DFT (r2SCAN) gives Cu (Fm-3m) (-2% uniaxial strain along [001]) a density of states N(E) averaged over approximately E_F ± 0.2 eV of 0.285 states/eV per atom, an average band velocity magnitude at E_F of 11.41 10⁵ m/s, a free-carrier plasma energy averaged over all directions of 9.281 eV, a bare in-plane plasma frequency ω_p,ab of 9.293 eV, a c-axis Drude plasma frequency of 9.257 eV and a direction-averaged resistivity scaling figure of merit (ρ_0λ) of 6.554 10⁻¹⁶ Ω m². Measurements on unstrained Cu (Fm-3m) find a plasma energy of 8.8 eV (Drude fit to optical data) and a plasma energy of 9.3 eV (bulk, Drude parameter).

vdW-DF3-opt2 predicts that face-centered cubic Zn has a density of states N(E) averaged over approximately E_F ± 0.2 eV of 0.304 states/eV per atom and an average band velocity magnitude at E_F of 14.89 10⁵ m/s.

DFT (PBEsol) gives BaCd5 (P6/mmm) (remark: doubtful) a density of states N(E) averaged over approximately E_F ± 0.2 eV of 0.426 states/eV per atom.

DFT (PBEsol) gives CaCu2P (I-4m2) a density of states N(E) averaged over approximately E_F ± 0.2 eV of 0.489 states/eV per atom, an average band velocity magnitude at E_F of 3.930 10⁵ m/s, a shear modulus (VRH average) of 23.31 GPa, an E_VRH of 63.99 GPa, a free-carrier plasma energy averaged over all directions of 3.686 eV and a bare in-plane plasma frequency ω_p,ab of 3.345 eV.

MS2 predicts that Pb2C (I-4m2) has a density of states N(E) averaged over approximately E_F ± 0.2 eV of 0.501 states/eV per atom.

hybrid DFT (HSE06) gives Sc2Se (P63/mmc) a density of states N(E) averaged over approximately E_F ± 0.2 eV of 1.321 states/eV per atom.

AM05 predicts that Ni5Al (Cmmm) has a density of states N(E) averaged over approximately E_F ± 0.2 eV of 1.193 states/eV per atom, a spin polarization around the Fermi energy of -41.85 % and a largest local spin magnetic moment μ_spin of 0.273 μ_B.

DFT-LDA predicts that IrAgCu2 (P4/mmm) has a density of states N(E) averaged over approximately E_F ± 0.2 eV of 0.882 states/eV per atom, an average band velocity magnitude at E_F of 3.566 10⁵ m/s, a shear modulus (VRH average) of 60.31 GPa, an E_VRH of 165.4 GPa, an elastic stiffness constant C11 of 303.3 GPa and an elastic stiffness constant C12 of 155.2 GPa.

DFT (r2SCAN) predicts that In2CoNiSb2 (R3m) (-1% biaxial strain in the (10-10) plane) has a density of states N(E) averaged over approximately E_F ± 0.2 eV of 0.293 states/eV per atom, a strain-induced change in total energy of 1.989 meV/atom and an average of the two in-plane principal stresses (tension taken as positive) of -1.636 GPa.

PBEsol+SOC gives ZnRh2NiC (P4/mmm) a density of states N(E) averaged over approximately E_F ± 0.2 eV of 0.265 states/eV per atom.

r2SCAN+rVV10 predicts that Zn4RhNi (I4/mmm) has a density of states N(E) averaged over approximately E_F ± 0.2 eV of 0.348 states/eV per atom, a free-carrier plasma energy averaged over all directions of 6.164 eV, a bare in-plane plasma frequency ω_p,ab of 6.755 eV, a c-axis Drude plasma frequency of 4.769 eV, a direction-averaged resistivity scaling figure of merit (ρ_0λ) of 10.85 10⁻¹⁶ Ω m² and a product of resistivity and electron mean free path in the ab plane of 9.176 10⁻¹⁶ Ω m².

r2SCAN+rVV10 gives MnNiIrPt (Pmmm) a density of states N(E) averaged over approximately E_F ± 0.2 eV of 0.885 states/eV per atom, an average band velocity magnitude at E_F of 3.367 10⁵ m/s, a spin polarization around the Fermi energy of 36.29 % and a largest local spin magnetic moment μ_spin of 3.589 μ_B.

rMS-RPBEl predicts that Pd (Fm-3m) has a density of states N(E) averaged over approximately E_F ± 0.2 eV of 2.129 states/eV per atom, an average band velocity magnitude at E_F of 3.019 10⁵ m/s, a free-carrier plasma energy averaged over all directions of 7.438 eV and a direction-averaged resistivity scaling figure of merit (ρ_0λ) of 4.302 10⁻¹⁶ Ω m². When Pd (Fm-3m) is measured, the plasma energy is 6.5 eV (crystalline, Drude range up to 0.16 eV, damping 0.16 eV, optical).

AM05 gives Zr2InN (R3m) a density of states N(E) averaged over approximately E_F ± 0.2 eV of 0.431 states/eV per atom and an average band velocity magnitude at E_F of 3.889 10⁵ m/s.

SCAN+rVV10 predicts that fcc Ag (+1.5% biaxial strain in the (111) plane) has a density of states N(E) averaged over approximately E_F ± 0.2 eV of 0.262 states/eV per atom, an average band velocity magnitude at E_F of 14.58 10⁵ m/s, a free-carrier plasma energy averaged over all directions of 9.226 eV, a bare in-plane plasma frequency ω_p,ab of 9.191 eV, a c-axis Drude plasma frequency of 9.296 eV and a direction-averaged resistivity scaling figure of merit (ρ_0λ) of 8.599 10⁻¹⁶ Ω m². Experiment gives unstrained Ag (Fm-3m) a plasma energy of 9.01 eV, a plasma energy of 9.17 eV (Drude fit to measured dielectric function) and a plasma energy of 9.2 eV (Drude fit with constant interband permittivity).

rVV10 gives HfSe3 (P21/m) (-1.5% biaxial strain in the (001) plane) a density of states N(E) averaged over approximately E_F ± 0.2 eV of 0.145 states/eV per atom, a strain-induced change in total energy of 4.449 meV/atom and an average of the two in-plane principal stresses (tension taken as positive) of -1.859 GPa.

r2SCAN+SOC predicts that TiV2C2 (Immm) has a density of states N(E) averaged over approximately E_F ± 0.2 eV of 0.379 states/eV per atom.

DFT (r2SCAN) predicts that CaRuNiO6 (P312) has a density of states N(E) averaged over approximately E_F ± 0.2 eV of 0.428 states/eV per atom, a spin polarization around the Fermi energy of 100 % and a largest local spin magnetic moment μ_spin of 1.161 μ_B.

DFT (PBEsol) predicts that TiVAlN (P-6m2) has a density of states N(E) averaged over approximately E_F ± 0.2 eV of 0.637 states/eV per atom, a shear modulus (VRH average) of 128.5 GPa, an E_VRH of 310.5 GPa, an elastic stiffness constant C11 of 333.3 GPa, an elastic stiffness constant C12 of 85.22 GPa and an elastic stiffness constant C13 of 105.3 GPa.

vdW-DF-cx gives Zr2TaSi2 (P4/mbm) a density of states N(E) averaged over approximately E_F ± 0.2 eV of 0.412 states/eV per atom.

optB88-vdW gives Co2HfSi2 (I4/mmm) (+0.75% biaxial strain in the (100) plane) a density of states N(E) averaged over approximately E_F ± 0.2 eV of 0.530 states/eV per atom, a strain-induced change in total energy of 1.451 meV/atom and an average of the two in-plane principal stresses (tension taken as positive) of 2.401 GPa.

r2SCAN+D4 gives InBSb2 (P-4m2) (+1% uniaxial strain along [100]) a density of states N(E) averaged over approximately E_F ± 0.2 eV of 0.078 states/eV per atom, a strain-induced change in total energy of 0.675 meV/atom and a uniaxial stress (+ tensile, − compressive) of 0.815 GPa.

DFT-LDA gives MgScNi (Cmcm) a density of states N(E) averaged over approximately E_F ± 0.2 eV of 0.740 states/eV per atom.

DFT-LDA gives TiAuAg2 (I4/mmm) (on the lattice of ScAuAg2) a density of states N(E) averaged over approximately E_F ± 0.2 eV of 0.980 states/eV per atom, an average band velocity magnitude at E_F of 2.384 10⁵ m/s, a spin polarization around the Fermi energy of 25.40 % and a largest local spin magnetic moment μ_spin of 0.556 μ_B.